Computed values

* Si2N2O (Cmc21, orthorhombic): PBE lattice constant a 8.963 Å, lattice constant b 5.549 Å, lattice constant c 4.897 Å, density 2.732 g/cm³, mean distance to the nearest neighbour 1.677 Å, mean distance from Si to its 4 nearest neighbours 1.713 Å [expt.: a = 8.843, b = 5.473, c = 4.835 Å (diffraction, on the paper's own axes), density = 2.84 g/cm³ (sinoite)]
* Sn3Ge2Si (P3m1, trigonal): PBEsol density of states within about 0.2 eV of the Fermi level 0.152 states/eV per atom, shear modulus (Hill average) 27.46 GPa, Young's modulus (Hill average) 70.18 GPa, elastic constant C11 88.81 GPa, elastic constant C12 33.94 GPa, elastic constant C13 31.19 GPa
* ordered Sn0.5Ge0.5Si2N4 (Pm, monoclinic), neutral nitrogen vacancy defect (site 3 of 8), 28-atom simulation cell: PBE largest shift of a host atom 0.541 Å
* La3LuO6 (11-20) (P3m1, trigonal), 7.7-Å-thick slab: PBE electron affinity 1.33 eV
* TiSnS2Se2 (P2/m): PBE+D3(BJ) mean spacing of the layers 5.696 Å
* hexagonal Na3Bi (0001) (P63/mmc, hexagonal), 14.0-Å-thick slab: LDA work function 3.95 eV
* HfNbNO3 (P21): r2SCAN lattice constant a 5.045 Å, lattice constant b 5.079 Å, lattice constant c 5.282 Å, density 8.287 g/cm³, mean distance to the nearest neighbour 2.011 Å, β of the conventional cell 99.16 °
* TeO3 (11-20) (R-3c, rhombohedral), 5.1-Å-thick slab: PBE+D4 (remark: doubtful: it includes the strain energy of another functional's geometry) surface energy 1.12 J/m²
* Cd3Se2S (Cmc21, orthorhombic): GLLB-SC calculated band gap 1.75 eV
* NaCl-type CsI, neutral cesium vacancy defect, 32-atom simulation cell: PBEsol+D3(BJ) (remark: doubtful: the moment doesn't fit the electron count, so bands are partly filled on this k-mesh) calculated widest gap near the Fermi level 3.958 eV, calculated gap between filled and empty levels 0.000 eV [expt.: CsI (Pm-3m): band gap = 6.0 eV (approximate, undoped)]
* ZnS, slab cut parallel to the (10-10) plane, around 13 Å in thickness: PBE lattice constant a 3.846 Å, lattice constant b 6.307 Å, mean distance to the nearest neighbour 2.311 Å, height between the outermost atoms 11.43 Å
* ordered PtTe0.5S0.5Se, nanosheet: HSE06 (remark: doubtful) ionization potential 5.68 eV
* InBi (P4/nmm), (001) surface, 4.9 Å film: PBEsol work function 4.49 eV
* ordered Cd0.2Hg0.2Zn0.6S (R3m, rhombohedral): PBEsol mean electron mass 0.11 electron masses
* WMoS3Te (P3m1), As substituting for Te (next to 3 Mo), 16.7% As: PBE calculated gap between filled and empty levels 0.000 eV
* ordered Ta0.5Nb0.5Br2.5Cl1.5 (P1, triclinic): PBE+D3(BJ) bulk modulus 16 GPa
* GaN (10-10), 8.4-Å-thick slab: revPBE ionization potential 5.40 eV [expt.: GaN (P63mc): ionisation energy = 7.5 eV (p-type; sum of electron affinity and band gap)]
* WC (P63/mmc, hexagonal): PBE volume 10.6 Å³ per atom [expt.: WC (P-6m2): volume = 10.38 Å³/atom (diffraction)]
* NiFe (R-3m), (11-20) surface, 7.4 Å film: PBEsol mean distance to the nearest neighbour 2.395 Å, distance between the film's outermost nuclei 6.135 Å, shortest distance between two atoms 2.375 Å
* D022 ZrAl3 (I4/mmm): PBEsol density of states within about 0.4 eV of the Fermi level 0.359 states/eV per atom
* Sn3Ge3SeS2Te3 (Cm, monoclinic): PBEsol density 5.958 g/cm³, mean distance to the nearest neighbour 2.795 Å, lattice constant a 7.158 Å, lattice constant b 12.40 Å, lattice constant c 7.308 Å, β of the conventional cell 109.1 °
* CsScBr3 (Pm-3m, cubic): SCAN volume 32.0 Å³ per atom
* ZrSnSSe3 (P3m1, trigonal), chlorine replacing sulfur, substituted fraction x = 1/4: LAK (remark: doubtful: it includes the strain energy of another functional's geometry) substitution energy -0.11 eV
* ordered In0.5AlGa0.5O3 (R3, rhombohedral): GW (G0W0@PBE) calculated band gap 4.83 eV
* SnSSe (P3m1, trigonal), aluminum replacing tin (next to 6 S), substituted fraction x = 1/8: rev-vdW-DF2 substitution energy -0.77 eV
* alpha-Ga2O3 (R-3c, rhombohedral): HSE06@PBE calculated band gap 4.43 eV [expt.: band gap = 5.1 eV (α, corundum)]
* Mg2Zn2SnSiO8 (Imm2): PBEsol mean distance from Si to its 4 nearest neighbours 1.690 Å
* B3Al2As5 (1 0 0) (C2, monoclinic), 16.5-Å-thick slab: PBE ionization potential 4.63 eV
* Ga3AlO6 (R3), Zn substituting for Ga (site 1 of 3), 1 in 12: LDA net spin moment of the cell 1 μB, largest spin moment on one atom 0.114 μB
* GeSnSSe (R3m), neutral Ge vacancy, 28-atom cell: PBEsol mean outward shift of the defect site's first shell of neighbours 0.121 Å, largest shift of a host atom 0.201 Å
* BP, silicon replacing boron in a sheet, substituted fraction x = 1/16: HSE06 electron affinity 4.40 eV
* Ti2TaPd3Si2Ge (Pm): LAK (remark: doubtful: it includes the strain energy of another functional's geometry) energy of formation -0.57 eV per atom